DFT results

[HSE06] A15 Ti3Ir (Pm-3n), uniaxially strained by +1% along [001]: volume = 15.4 Å3/atom; vs experiment: unstrained Ti3Ir (Pm-3n): volume = 15.71 Å³/atom (diffraction)
[r2SCAN] Sc3Au2Zn2Ge2 (Cm): volume = 18.0 Å3/atom
[PBEsol] Rb4HfS4 (I-42m), at 2 GPa: volume = 35.3 Å3/atom
[PET-OMat-S (machine-learned potential)] Ta2MnCuPt12 (I4/mmm): volume = 15.5 Å3/atom
[MS0] Hf4CP (I4_1md): volume = 18.4 Å3/atom
[r2SCAN] BaCoC2O6 (R-3m), spins alternating (10-11) planes: volume = 12.2 Å3/atom
[rigid-ion Morse (force field)] akimotoite (MgSiO3) (R-3), (11-20)-plane biaxial strain: -3%: volume = 8.9 Å3/atom; vs experiment: unstrained MgSiO3 (R-3): volume = 8.75 Å³/atom (diffraction)
[PET-OMat-S (machine-learned potential)] Al3In2As2Sb3 (Cm): volume = 29.8 Å3/atom